Simulation summary

Formula & Symmetry & Case & measured & Method & Theoretical smallest direct gap [eV] \\
\hline
Na$_{3}$Ca$_{2}$BiO$_{6}$ & No. 70 & - & - & GGA-PBEsol & 1.872 \\
TlZnCl$_{3}$ & No. 12 & (001) surface plane, slab thickness = 4.9 Å & - & GGA-PBEsol & 4.224 \\
In$_{2}$Ga$_{3}$P$_{4}$As & No. 8 & (010) surface plane, slab thickness = 6.0 Å & - & r²SCAN & 1.028 \\
Al2PAs & Pca21 & (100) surface, 3.4 Å film & - & sX-LDA & 2.551 \\
Rb$_{4}$KI$_{5}$ & No. 139 & (110) surface plane, slab thickness = 14.5 Å & - & GGA-PBEsol & 3.888 \\
MoSeTe & Imm2 & sheet, 2 layers & - & r2SCAN+rVV10+SOC & 1.103 \\
Ge2SSe & Pmc21 & sheet, 3 layers & bulk Ge2SSe (alloy, Pnma): smallest direct gap = 1.38 eV (polarised absorption and photoreflectance) & PBE0@PBE & 2.070 \\
PbCd$_{2}$SeTe$_{2}$ & No. 8 & (010) surface plane, slab thickness = 6.8 Å & - & HSE06 & 2.061 \\